| Crystal | Symmetry | Case | observed | Theory | Remark | Result |
|---|---|---|---|---|---|---|
| alpha-tungsten semicarbide | P-3m1 | - | W2C (L'3 type, hexagonal, P63/mmc): Young's modulus = 419.72 GPa | r²SCAN | - | rigidity modulus 164 GPa; tensile modulus 423 GPa |
| potassium thiogallate (KGaS2) | I-42d | - | - | r²SCAN | - | magnetization M 0.0 Bohr magnetons per atom |
| K2HfIrO6 | Fm-3m | - | - | r²SCAN | - | density 7.09 g/cm^3; formation energy with respect to competing phases -33 meV/atom; cohesive energy (E_coh) 5.30 eV per atom; DOS at E_F 0.11 per eV per atom |
| Ti3HgN | Pm-3m | - | - | r²SCAN | - | largest atomic magnetic moment 0.32 μ_B; magnetisation μ_0M 0.23 T; magnitude of the spin polarisation P at the Fermi energy 17 %; energy by which FM order is favored over the best competing order 3 meV per magnetic atom |
| LaPdGa2 | Cmcm | - | - | r²SCAN | - | formation energy per atom -0.8 eV per atom |
| lanthanum cobalt oxide (LaCoO3) | Pnma | - | LaCoO3 (R-3c): formation enthalpy = -1232 kJ/mol (powder, 298.15 K, acid solution calorimetry) | r²SCAN | - | formation energy per atom -2.5 eV per atom |
| Sc2FeGa8 | P4/mmm | - | - | r²SCAN | - | density 6.48 g/cm^3; formation energy with respect to competing phases 3 meV/atom; cohesive energy (E_coh) 3.63 eV per atom; DOS at E_F 0.30 per eV per atom |
| Re5Os3Pd4 | P3m1 | - | - | r²SCAN | - | V/N 15 Å³ per atom |
| Ca7Mg3O10 | P1 | - | - | r2SCAN+U | - | calculated band gap E_g 4.7 eV |
| Cs2Ni2PdS4 | Fmmm | - | - | r2SCAN+rVV10 | - | formation energy per atom -0.9 eV per atom |
| Ni2In5Sn | Amm2 | - | - | r²SCAN | - | formation energy per atom -0.1 eV per atom |
| osmium tetraphosphide (OsP4) | P-1 | without spin polarization | - | r²SCAN | - | formation energy per atom -0.3 eV per atom |
| U4B3C5 | Pmm2 | - | - | r²SCAN | the magnetic order is undecided | largest atomic magnetic moment 1.13 μ_B; magnetisation μ_0M 0.23 T; magnitude of the spin polarisation P at the Fermi energy 32 %; energy by which FM order is favored over the best competing order -7 meV per magnetic atom |
| Se8IBr | P1 | - | - | rev-vdW-DF2 | - | density 4.63 g/cm^3 |
| Rb4Li2La3H11 | I4mm | - | - | GGA-PBE | - | calculated band gap E_g 0.0 eV |
| TaNbB4 | P6/mmm | - | - | GGA-PBE | - | calculated band gap E_g 0.0 eV |
| Mg2Al2SbN5 | P21 | - | - | diffusion Monte Carlo on cohesion (with LDA's fixed nodes, against r2SCAN+rVV10) | - | ΔE_coh (DMC − DFT) -0.10 eV per atom |
| EuScIr4 | F-43m | - | - | r²SCAN | - | largest atomic magnetic moment 6.62 μ_B; magnetisation μ_0M 0.70 T; magnitude of the spin polarisation P at the Fermi energy 60 %; energy by which FM order is favored over the best competing order 29 meV per magnetic atom |
| yttrium oxychloride (YOCl) | R-3m | - | YOCl (P4/nmm): formation enthalpy = -1005 kJ/mol (powder, 298 K, solution calorimetry in 4 N HCl) | vdW-DF-cx | - | formation energy per atom -3.3 eV per atom |
| Mn3ZnC | Pm-3m | transition: Curie | - | PBE linear response | - | Weiss constant θ from linear-response J_ij -92 K |
| Li2PbCl4 | I4/mmm | - | - | r2SCAN+rVV10 | - | magnetization M 0.0 Bohr magnetons per atom |
| NaAgC2 | P4/mmm | - | - | r2SCAN+rVV10 | - | formation energy per atom 0.4 eV per atom |
| Li5Al2Mo3O10 | Cmc21 | - | - | r2SCAN+U | - | formation energy per atom -2.4 eV per atom |
| β-Fe2O(PO4) | - | - | Fe2O(PO4) (Pnma): ordered moment = 4.22 μB (for Fe, the larger of two iron sites, at 12.1 K) | r2SCAN+rVV10 | - | largest atomic magnetic moment 3.72 μ_B; magnetisation μ_0M 0.00 T; magnitude of the spin polarisation P at the Fermi energy 0.0 %; energy by which FM order is favored over the best competing order -86 meV per magnetic atom |
| RbK2BO3 | Pmmn | - | - | r²SCAN | - | density 1.94 g/cm^3; cohesive energy (E_coh) 4.29 eV per atom |
| Lu10Mg3Ti3O24 | P-1 | - | - | r2SCANh | - | formation energy per atom -3.6 eV per atom |
| Si2N2H3Cl13 | P1 | - | - | r2SCAN+rVV10 | - | V/N 23 Å³ per atom |
| AgSbP2S6 | P-31c | - | - | r2SCAN+rVV10 | - | density 3.58 g/cm^3; formation energy with respect to competing phases -3 meV/atom; cohesive energy (E_coh) 3.44 eV per atom |
| LiMn2(PO4)2 | P1 | - | - | r2SCAN+U | - | formation energy per atom -2.4 eV per atom |
| LiAsTeSe | Cm | - | - | HSE | - | calculated band gap E_g 0.4 eV |
| Si16Sb8As30Te9 | P-3 | - | - | r2SCAN+rVV10 | - | density 4.78 g/cm^3; formation energy with respect to competing phases 38 meV/atom |
| SiCH6Br2 | Cm | - | - | r2SCAN+D4 | - | magnetization M 0.0 Bohr magnetons per atom |